Sc4IrPd3 in P4/mmm by MACE-MPA-0 (machine-learned potential) => elastic constant C44 49.74 GPa, Poisson's ratio (Hill average) 0.345, longitudinal speed of sound in a polycrystal 4.545 km/s, transverse speed of sound in a polycrystal 2.213 km/s, elastic Debye temperature 283.5 K
NaGaO2 in R-3m, No. 166, +2% biaxial strain in the (0001) plane by r2SCAN meta-GGA => static dielectric constant 11.3
Y2CuAgC in P4/mmm by HISS => calculated band gap 0.00 eV
ordered Zn0.5Hg0.5O in C2/c, No. 15 by DD-PBE0 => calculated smallest direct gap 2.279 eV
orthorhombic Sb2Se3 in Pnma, -2% biaxial strain in the (100) plane by PET-OMat-S+D3(BJ) (machine-learned potential) (remark: without LO-TO splitting) => highest zone-center phonon frequency 214 cm-1; vs measured: unstrained Sb2Se3 (orthorhombic Pbnm, Pnma): highest zone-centre phonon = 213.3 cm⁻¹ (single crystal, Raman spectroscopy)
V3Mo3Pd2 in R32, No. 155 by PET-OMat-S (machine-learned potential) (remark: without LO-TO splitting) => highest zone-center phonon frequency 256 cm-1
SrScPt2Zn in I-4m2, No. 119 by BEEF-vdW => volume 22.1 Å³/atom
Ag2InGaSeTe3 in P1, No. 1, at 6 GPa by PET-OMat-S (machine-learned potential) (remark: without LO-TO splitting) => highest zone-center phonon frequency 251 cm-1
Hf5Zn in P-62m, No. 189 by DFT (PBEsol) => density 13.06 g/cm³, mean distance to the nearest neighbour 3.009 Å, lattice constant a 5.325 Å, lattice constant c 4.960 Å, mean distance from the Hf site to its 12 nearest neighbours 3.066 Å
Ga6Se5S in P3m1, +0.8% uniaxial strain along [1-100] by HSE06+D3(BJ) (remark: without LO-TO splitting) => highest zone-center phonon frequency 338 cm-1
skippenite (Bi2Se2Te) in R-3m, at 1.5 GPa by r²SCAN+rVV10 => calculated band gap 0.86 eV; vs measured: Bi2Se2Te (alloy, R-3m) at ambient pressure: band gap = 0.25 eV (ARPES at 10-80 K)
BaSrTe2 in R-3m, +1.5% uniaxial strain along [11-20] by r2SCAN meta-GGA => static dielectric constant 11.2
MgCd4S2Se3 in R3m, No. 160, -1.5% uniaxial strain along [0001] by r2SCAN meta-GGA => static dielectric constant 8.9
In2Ga3PAs4 in R3m, No. 160 by HSEsol => volume 23.9 Å³/atom
Ca4S3Se in P4/mmm by r²SCAN0 => calculated band gap 4.21 eV
Mg6AgZn in I4/mmm by PET-OMat-S (machine-learned potential) => volume 20.6 Å³/atom
Ti3NbAl4 in Pm, No. 6 by MACE-MPA-0 (machine-learned potential) => formation energy -0.36 eV/atom
AlTlBi2 in I-42d, No. 122 by HSE06 hybrid DFT => volume 36.1 Å³/atom
Hf4CuGeN2 in P-6m2, No. 187 by MACE-MPA-0 (machine-learned potential) => bulk modulus 148 GPa
Pb3ZnS2Se2 in R3m, No. 160 by r2SCAN meta-GGA => volume 26.0 Å³/atom
Au4Al3 in I4/mmm, No. 139 by BEEF-vdW => density of states within about 0.2 eV of the Fermi level 0.222 states/eV per atom
Rb2Au6SiGe in R3m, No. 160 by DFT-LDA => energy of mixing from RbAu3Si and RbAu3Ge in the R3m structure -1.366 meV/atom
Ti2TaAl3 in P2/m, No. 10 by HSE06 hybrid DFT => density of states within about 0.4 eV of the Fermi level 0.493 states/eV per atom
CaMgC4 in Cmmm, No. 65 by r2SCAN meta-GGA => lowest optical phonon at the zone centre (negative if imaginary) -139.3 cm⁻¹, mean electronic relative permittivity 3.639, long-wavelength refractive index (mean over directions) 1.908